DFT results

Formula  Symmetry  Case  Theory  Remark  Result  expt.
TiHf2GeO8  Cmmm, #65  -  hybrid DFT (HSE06)  -  calculated band-gap energy 3.4 eV  -
Zn3MgSe4  P-43m, #215  -  DFT (r2SCAN)  -  conduction-band effective mass 0.15 m0  -
wolframite-type nickel molybdate  -  -2% biaxial strain in the (010) plane  HSE12s  not the ground state  calculated band-gap energy 3.7 eV  unstrained NiMoO4 (P2/c): band gap 1.7 eV (polycrystal, 295 K, optical reflectance edge)
Zn3Pt2Sr  P6/mmm, #191  +2.25% shear strain between [11-20] and [1-100]  DFT (r2SCAN)  -  lowest zone-centre optic mode frequency (negative when imaginary) 80.08 cm⁻¹  -
MoS3  P4/ncc  -  HSE06+D3  -  volumetric mass density 3.347 g/cc; average distance from each atom to its closest neighbor 2.106 Å; length of lattice vector a 5.722 Å; unit-cell parameter c 11.65 Å; average bond length from Mo to its 5 closest atoms 2.284 Å  -
K3CsH4  I4/mmm, #139  at 3 GPa  DFT (r2SCAN)  -  lowest zone-centre optic mode frequency (negative when imaginary) 33.41 cm⁻¹; ε∞ (isotropic average) 2.835; long-wavelength index of refraction (isotropic average) 1.684; optical anisotropy Δn (ne − no) -0.010  -
Mo2WVSi8  P4/mmm, #123  -  hybrid DFT (HSE06)  -  density of states within about 0.4 eV of the Fermi energy 0.182 states/eV per atom; G_VRH 192.2 GPa; Young's modulus E in the Hill approximation 447.8 GPa; C11 400.9 GPa; C12 143.2 GPa; C13 98.04 GPa  -
AlAg  Pmmn  -  hybrid DFT (HSE06)  -  volume per atom 17 Å³ per atom  AlAg (R-3m): volume 17.18 Å³/atom (diffraction)
GaIn3N4  P-4m2, #115  -  DFT (r2SCAN)  -  volumetric mass density 6.752 g/cc; average distance from each atom to its closest neighbor 2.092 Å; length of lattice vector a 3.434 Å; unit-cell parameter c 9.805 Å; mean bond length between the N site and its 4 nearest neighbours 2.112 Å  -
calcium gallate  P21/m, #11  -  MACE-MPA-0 (machine-learned potential)  without LO-TO splitting  ω_max(Γ) 613 cm⁻¹  -
Zr3Hf5O4  Cm, #8  -  DFT (PBEsol)  -  formation energy per atom -1.9 eV per atom  -
ZnHgSSe  R3m, #160  -0.5% biaxial strain in the (0001) plane  DFT (PBEsol)  -  calculated band-gap energy 0.0 eV  -
Ga2Ru  Fddd, #70  -  DFT (PBEsol)  doubtful: the gap is so narrow that the bands may be crossed or inverted  calculated smallest valence-to-conduction band gap at the same k-point 1.095 eV  -
rhombohedral perovskite potassium niobium oxide  -  +1% biaxial strain in the (11-20) plane  DFT (r2SCAN)  without LO-TO splitting  ω_max(Γ) 602 cm⁻¹  unstrained KNbO3 (R3m): highest zone-centre phonon 600 cm⁻¹ (A1(TO) frequency)
Pt3IrTi4Ge4  P-43m, #215  -  hybrid DFT (HSE06)  -  density of states within about 0.4 eV of the Fermi energy 0.511 states/eV per atom  -
PtIrW2  Pmmm, #47  -  DFT (r2SCAN)  -  λep 0.643; 300 K electron mean free path 7.101 nm  -
GaSH  P-6m2  -  SG4  -  density of states within about 0.2 eV of the Fermi energy 0.297 states/eV per atom; Fermi-surface average of vF 7.177 10⁵ m/s  -
ScSb3STe5  Pm, #6  -  HSE06+D3(BJ)  -  volume per atom 29 Å³ per atom  -
YLiS2  R3m, #160  -  DFT (r2SCAN)  -  calculated smallest valence-to-conduction band gap at the same k-point 3.149 eV  -
argutite (germanium oxide)  -  +2% uniaxial strain along [001], other dimensions held  QSGW  -  calculated band-gap energy 4.8 eV  unstrained GeO2 (rutile, P42/mnm): band gap 4.68 eV
beryllia  F-43m, #216  +3% biaxial strain in the (001) plane, other dimensions held  DFT (r2SCAN)  -  E_strained − E_unstrained 17.69 meV atom⁻¹; direction-averaged in-plane stress σip (positive for tension) 13.55 GPa  -
Co2LuGe2  Fmmm, #69  -  hybrid DFT (HSE06)  -  volume per atom 15 Å³ per atom  -
ZnBa  Pm-3m, #221  -  BEEF-vdW  -  calculated band-gap energy 0.0 eV  -
Y4SrBaO8  F-43m, #216  -  DFT (r2SCAN)  -  calculated band-gap energy 4.1 eV  -